Computed values

[r²SCAN+U] TiF3 (space group Cmmm, orthorhombic): average volume per atom = 15.4 Å3/atom; vs experiment: TiF3 (R-3c): volume = 14.53 Å³/atom (diffraction)
[r²SCAN+rVV10] InCrSe3 (space group R3m, rhombohedral): average volume per atom = 24.5 Å3/atom
[r²SCAN+rVV10] MgMnSbF7 (space group P1): average volume per atom = 12.8 Å3/atom
[DFT-r2SCAN] BaCa2F6 (space group Immm): average volume per atom = 15.4 Å3/atom
[DFT-PBE] B7C2N7 (space group Fmm2, orthorhombic): average volume per atom = 12.3 Å3/atom
[r²SCANh] Si2SeS3 (space group P2221, orthorhombic): average volume per atom = 23.3 Å3/atom
[DFT-r2SCAN] BaAg2SnSe4 (space group I222, orthorhombic): average volume per atom = 28.6 Å3/atom; vs experiment: volume = 27.81 Å³/atom (298 K, diffraction)
[r²SCAN+rVV10] Cs5V2As4 (space group I222, orthorhombic): average volume per atom = 37.6 Å3/atom
[r²SCAN+rVV10] LiMnCo2 (space group Fm-3m, cubic): average volume per atom = 11.0 Å3/atom
[r²SCAN+rVV10] Cs3SeS2 (space group P-62m, hexagonal): average volume per atom = 40.1 Å3/atom
[DFT-r2SCAN] LiDyS2 (space group P63mc, hexagonal): average volume per atom = 20.6 Å3/atom
[DFT-HSE06] Li2SrCu2P2 (space group P63/mmc, hexagonal): average volume per atom = 16.6 Å3/atom